{"formula": "InGa2N3", "sg": "No. 119", "xc": "GGA-PBEsol", "density [g/cm³]": 6.486, "mean distance to the nearest neighbour [Å]": 1.991, "lattice constant a [Å]": 3.283, "lattice constant c [Å]": 14.07, "mean distance from the N site to its 4 nearest neighbours [Å]": 2.020}
{"formula": "MoReS2Se2", "sg": "P3m1", "xc": "MACE-MPA-0 (machine-learned potential)", "remark": "doubtful: it includes the strain energy of another functional's geometry", "formation energy [eV per atom]": -0.45}
{"formula": "Ba2ZnTeO6", "sg": "No. 225", "case": "+1% biaxial strain in the (001) plane", "xc": "BLYP", "mean electron effective mass [electron masses]": 0.19}
{"formula": "GaSbSeTe2", "case": "freestanding sheet", "xc": "rSCAN", "electron affinity [eV]": 4.39}
{"formula": "AgCu2Sn", "sg": "No. 225", "xc": "GGA-PBE", "formation energy [eV per atom]": 0.06}
{"formula": "Ti3WSi8", "sg": "Amm2", "case": "on the lattice of Ti3WAl8", "xc": "GGA-PBEsol", "density of states within about 0.4 eV of the Fermi level [states/eV per atom]": 0.696}
{"formula": "ordered Mg0.8Hg0.2Te", "sg": "No. 44", "xc": "GGA-PBE", "remark": "doubtful", "volume [Å³ per atom]": 34.9}
{"formula": "ordered Hf0.5Ti0.5O2", "sg": "No. 119", "case": "at 20 GPa", "xc": "DFT-LDA", "volume [Å³ per atom]": 11.2}
{"formula": "NbWMo3", "sg": "No. 42", "case": "+2% biaxial strain in the (001) plane, other dimensions held", "xc": "GGA-PBEsol", "computed band gap [eV]": 0.00}
{"formula": "2H-CuAlO2", "sg": "No. 194", "xc": "GGA-PBEsol", "remark": "without LO-TO splitting", "highest zone-center phonon frequency [cm⁻¹]": 834, "experiment": "CuAlO2 (delafossite, R-3m): highest zone-centre phonon 767 cm⁻¹ (powder, Raman spectroscopy)"}
{"formula": "TiAl3-type TaGa3", "xc": "GGA-PBEsol", "density of states within about 0.2 eV of the Fermi level [states/eV per atom]": 0.203, "mean Fermi velocity [10⁵ m/s]": 4.367, "Drude plasma energy (mean over directions) [eV]": 2.665, "Drude plasma energy (in the basal plane) [eV]": 2.611, "Drude plasma energy (along c) [eV]": 2.770, "resistivity times mean free path, ρλ (mean over directions) [10⁻¹⁶ Ω m²]": 35.72}
{"formula": "ordered Ta0.5Nb0.5Ru", "sg": "No. 99", "xc": "GGA-PBEsol", "lattice constant a [Å]": 3.030, "lattice constant c [Å]": 27.14, "density [g/cm³]": 12.69, "mean distance to the nearest neighbour [Å]": 2.687, "shortest distance from Ta to its first shell of neighbours [Å]": 2.637, "longest distance from Ta to its first shell of neighbours [Å]": 3.399}
{"formula": "otavite (CdCO3)", "xc": "GW (G₀W₀@PBE)", "computed band gap [eV]": 4.56}
{"formula": "In6PNAs2Sb2", "sg": "No. 8", "case": "+3.6% shear strain between [100] and [010]", "xc": "HSE06 hybrid DFT", "computed band gap [eV]": 0.00}
{"formula": "ordered Sb2Se1.5Te1.5", "case": "freestanding sheet, +4.5% biaxial strain in its plane", "xc": "HSE06@PBE", "computed smallest direct gap [eV]": 1.305}
{"formula": "RuWTi2O8", "sg": "No. 8", "xc": "GGA-PBE", "remark": "doubtful: it includes the strain energy of another functional's geometry", "formation energy [eV per atom]": -2.24}